optB88-vdW predicts that NiWO4 (Cmmm) (spins alternating (001) planes) has a maximum spin magnetic moment on a single atom of 1.282 μB and a relative energy E_rel (FM-initialized state taken as zero) of 2.85 meV per Ni atom. When NiWO4 (P2/c) is measured, the ordered moment is 2.25 μB (for Ni, by neutron diffraction, on a single crystal).

AM05 predicts that TaCrC2 (R-3m) has a D(E_F) of 0.554 states/eV per atom, an average electron speed at the Fermi level of 3.547 10⁵ m/s, a spin polarization P close to the Fermi level of 31.42 % and a maximum spin magnetic moment on a single atom of 1.630 μB.

DFT (PBE) predicts that Sr2SiCO6 (R32) (biaxially strained by +3% in the (0001) plane) has a strain perpendicular to the (0001) plane of -3.860 %.

r2SCAN meta-GGA predicts that VPtS2Se2 (P3m1) (using the SnPtS2Se2 cell parameters) has an electronic DOS in a window of about ±0.4 eV centered on the Fermi energy of 0.486 states/eV per atom, a spin polarization P close to the Fermi level of 70.89 % and a maximum spin magnetic moment on a single atom of 1.592 μB.

BLYP predicts that FeCoPdAu (Pmmm) (on the lattice of FeCoPdNi) has a net magnetization of 1.17 μ_B/atom.

DFT-LDA predicts that cubic cadmium monosulfide (F-43m) (biaxially strained by -1% in the (001) plane) has a calculated lowest direct bandgap of 0.893 eV. Experiment gives unstrained CdS (sphalerite, F-43m) a band gap of 2.4 eV.

DFT (PBE) gives rock salt yttrium(III) nitride (Fm-3m) a ν (Hill average) of 0.197, a polycrystalline longitudinal sound velocity of 7.437 km/s, a transverse elastic wave velocity in the polycrystal of 4.569 km/s and a Θ_D (elastic) of 612.1 K.

PET-MAD-S 1.6 (machine-learned potential) gives strontium zirconium tin carbide (Sr3Zr3Sn2C2) (P-4m2) a volume of 23.5 Å3/atom.

WC gives vanadium ruthenium cobalt silicide (V2RuCoSi2) (Pmn21) ([010], [001] shear strain component = +1.2%) an electronic DOS in a window of about ±0.4 eV centered on the Fermi energy of 0.931 states/eV per atom, a ΔE vs. the undeformed cell of 0.590 meV atom⁻¹ and a shear stress of 1.250 GPa.

DFT (PBE) predicts that the W-Ru-Ir compound WRuIr2 (Pmm2) (uniaxial strain ∥ [001]: +2%) has an electronic DOS in a window of about ±0.2 eV centered on the Fermi energy of 0.593 states/eV per atom, an average electron speed at the Fermi level of 4.934 10⁵ m/s, a ΔE vs. the undeformed cell of 8.701 meV atom⁻¹ and a uniaxial normal stress (compression negative) of 9.465 GPa.

PBE+D3 gives Al3AsSb2 (I-4m2) a bulk modulus B_0 of 57 GPa.

PW91 predicts that B2 MgAg ((001) biaxial strain, ε_∥ = +3%, ε_⊥ = 0) has an electronic DOS in a window of about ±0.2 eV centered on the Fermi energy of 0.292 states/eV per atom, an average electron speed at the Fermi level of 12.45 10⁵ m/s, a ΔE vs. the undeformed cell of 13.34 meV atom⁻¹ and a mean biaxial stress (tension positive) of 3.627 GPa.

DFT (PBEsol) gives silver copper mercury iodide (AgCuHgI4) (P222) a directional harmonic mean hole mass ⟨1/m_h*⟩⁻¹ of 0.478 m_0.

DFT (PBE) predicts that tungsten molybdenum oxide (W2MoO9) (Cmmm) (at 7.5 GPa) has a cell parameter a of 7.349 Å, a b of 12.70 Å, a length of lattice vector c of 3.787 Å, a theoretical density of 5.711 g/cc, a mean distance to the closest neighbouring atom of 1.893 Å and a minimum first-shell distance around W of 1.894 Å.

DFT (PBE) gives cadmium aluminum gallium sulfide (CdAlGaS4) (P2) a calculated lowest direct bandgap of 2.416 eV.

DFT (PBE) predicts that lanthanum yttrium aluminum oxide (LaYAl2O6) (R32) has an effective mass of electrons of 1.28 m_0.

DFT (PBE) predicts that elemental manganese (Im-3m) (remark: not the ground state) has a volume of 10.9 Å3/atom. Experiment gives Mn (I-43m) a volume of 12.20 Å³/atom (diffraction).

r2SCAN meta-GGA gives the Pt-Ag-In compound Pt6AgIn (P4/mmm) (biaxially strained by +1% in the (110) plane) a cell parameter a of 4.006 Å, a length of lattice vector c of 8.030 Å, a theoretical density of 17.96 g/cc, a mean distance to the closest neighbouring atom of 2.803 Å, a minimum first-shell distance around Ag of 2.803 Å and a distance from silver to the furthest atom in its first coordination sphere of 2.862 Å.

revTPSS gives CuAu-ordered In0.5Ga0.5P a volume of 23.0 Å3/atom.

DFT-LDA predicts that sodium chromium oxide (C2/m) ((001) biaxial strain, ε_∥ = -4.5%, ε_⊥ = 0) has a maximum spin magnetic moment on a single atom of 2.737 μB.

DFT (PBE) predicts that orthorhombic platinum monosilicide (Pnma) has a cell parameter a of 5.662 Å, a b of 3.625 Å, a length of lattice vector c of 5.997 Å, a theoretical density of 12.04 g/cc, a mean distance to the closest neighbouring atom of 2.438 Å and a shortest Pt nearest-neighbor distance of 2.438 Å. In experiments on it, a = 5.577, b = 3.587, c = 5.916 Å (diffraction, on the paper's own axes) and the density is 12.4 g/cm³ (MnP type).

r2SCAN meta-GGA gives the Cr-Al compound CrAl3 (Pm-3m) a lowest ω_opt(Γ) (< 0 if imaginary) of 238.7 cm-1.

DFT (PBEsol) gives beta-quartz germanium(IV) oxide an energy relative to the I-4m2 phase of 66.29 meV atom⁻¹.

mBJ predicts that ZnSiN2 (P3m1) has a directional harmonic mean hole mass ⟨1/m_h*⟩⁻¹ of 0.835 m_0.

BLYP predicts that the La-Au-Al compound LaAuAl3 (I4mm) has a volume of 22.3 Å3/atom.

DFT (PBE) gives magnesium zinc oxide (Mg5ZnO6) (P2/m) ([001], [100] shear strain component = +2.25%) a mean distance to the closest neighbouring atom of 2.116 Å, a minimum first-shell distance around Mg of 2.104 Å and a distance from magnesium to the furthest atom in its first coordination sphere of 2.161 Å.

r2SCAN meta-GGA predicts that potassium scandium titanium oxide (KScTi2O6) (Amm2) (at 10 GPa) has a cell parameter a of 7.566 Å, a b of 5.337 Å, a length of lattice vector c of 5.496 Å, a theoretical density of 4.127 g/cc and a mean distance to the closest neighbouring atom of 1.958 Å.

optB88-vdW predicts that the Ag-Cu-Sn compound AgCu2Sn (F-43m) has a calculated band gap of 0.00 eV.

revPBE predicts that ZrSi5C3Ge3 (P3m1) has an electronic DOS in a window of about ±0.4 eV centered on the Fermi energy of 0.303 states/eV per atom.

PET-OMat-S (machine-learned potential) predicts that the Ti-Ru-Co-Ni compound TiRuCoNi (F-43m) has an elastic tensor component C11 of 177.4 GPa, an elastic tensor component C12 of 185.8 GPa and an elastic tensor component C44 of 102.6 GPa.

GFN1-xTB (tight binding) predicts that a sheet of ordered W0.5Mo0.5Se2 (uniaxial ΔL/L_0 = +2.4% along the in-plane direction orthogonal to a shortest lattice vector) has a calculated lowest direct bandgap of 1.512 eV.

HSE06@PBE predicts that a sheet of WRe2S3Se3 (both in-plane lattice constants changed by +2%) has a calculated lowest direct bandgap of 1.084 eV.